Calculated properties

baddeleyite (ZrO2) / HSE06 / computed largest eigenvalue gap in the neighborhood of the Fermi level 5.208 eV / computed energy separation between the highest filled and lowest empty states 5.208 eV; vs lab value: band gap = 5.5 eV
tetragonal barium strontium scandium oxide BaSr2Sc2O6 [I4/mmm] / r2SCAN+D3(BJ)-ATM / computed largest eigenvalue gap in the neighborhood of the Fermi level 2.358 eV / computed energy separation between the highest filled and lowest empty states 2.358 eV